First-principles data

compound, symmetry, case, method, remark, formation energy per atom [eV/atom], observed
Al₃RuTi₂, I4̄m2, -, PBEsol, -, -0.5, -
ZrO2, P42/nmc, -, WC, doubtful: it includes the strain energy of another functional's geometry, -3.6, "ZrO2 (monoclinic, P21/c): formation enthalpy = -258.5 kcal/mol (298 K)"
HgZn₃Cd₂Mg₂Te₈, Cm, -, PET-MAD-S 1.6 (machine-learned potential), -, -0.7, -
beta-Sn₃N₄, -, -, PBEsol, -, 0.2, -
ZnCd₂Se₃, I4̄m2, -, PET-OMAD-S (machine-learned potential), -, -0.6, -
PdNi₂Cs₂Se₄, C2/m, -, PBE, -, -0.7, -
Ga2In2As3Sb, Pmm2, -, PBEsol, -, -0.2, -
NiCo₂Si₆, P3̄m1, -, PBEsol, -, -0.6, -
K₃P, P6₃/mmc, -, r2SCAN, doubtful: it includes the strain energy of another functional's geometry, -0.3, -
AuTlI4, P21/c, -, rev-vdW-DF2, -, -0.5, -
Si₃GeO₈, P2, -, r2SCAN, -, -2.6, -
YLaO₃, P3̄m1, -, LAK, doubtful: it includes the strain energy of another functional's geometry, -3.8, -
cubic SrF₂, Fm3̄m, -, PBE, doubtful: it includes the strain energy of another functional's geometry, -3.9, formation enthalpy = -1214 kJ/mol (298 K)
Ni₂ZnO₄, Fd3̄m, -, PBEsol, -, -1.1, -
In3PAs2, P3m1, -, r2SCAN, doubtful: it includes the strain energy of another functional's geometry, -0.4, -
SiGeCOS, Cc, -, LDA, doubtful: it includes the strain energy of another functional's geometry, -0.6, -
W3Mo3B2P2, Amm2, -, PBEsol, -, -0.3, -
Ga₅In₂P₇, Imm2, -, r2SCAN, -, -0.5, -
ZrTe₂, P3̄m1, -, PET-OMat-S (machine-learned potential), doubtful: it includes the strain energy of another functional's geometry, -0.9, "formation enthalpy = -294.1 kJ/mol (powder, 298.15 K, fluorine combustion calorimetry)"
AlRbGeO₄, P6₃, -, PBE+D3, doubtful: it includes the strain energy of another functional's geometry, -2.3, -
WSTe, R3m, "sheet, 1 layer", PET-MAD-S 1.6 (machine-learned potential), doubtful: it includes the strain energy of another functional's geometry, -0.4, -
ZnY₂Se₄ spinel, -, -, r2SCAN, doubtful: it includes the strain energy of another functional's geometry, -1.8, -
Al2Ga2As3Sb, Pmm2, -, LDA, doubtful: it includes the strain energy of another functional's geometry, -0.3, -
Ga₂BiYO₆, R3, -, MACE-MPA-0 (machine-learned potential), -, -2.2, -
V2PAsS6, Cm, -, LDA, doubtful: it includes the strain energy of another functional's geometry, -0.6, -
Rb2N2O3SeS2, Pm, -, AM05, -, -0.6, -
SnSiO4, P-421m, -, SCAN, doubtful: it includes the strain energy of another functional's geometry, -2.3, -
paraelectric TaLiO₃, -, -, WC, -, -2.9, "TaLiO3 (rhombohedral, R3c): formation enthalpy = -1416 kJ/mol (powder, 298 K, oxide melt solution calorimetry with thermochemical cycle)"
1T-PtSe2, P-3m1, "sheet, 1 layer", SevenNet-0 (machine-learned potential), doubtful: it includes the strain energy of another functional's geometry, -0.4, -
SnNiAs₂, R3m, -, PET-OMat-S (machine-learned potential), -, 0.0, -
ZrHfO₄, Pban, -, SevenNet-0 (machine-learned potential), -, -3.4, -
Na₂H₈AsPO₁₀, Pm, -, SCAN, doubtful: it includes the strain energy of another functional's geometry, -1.5, -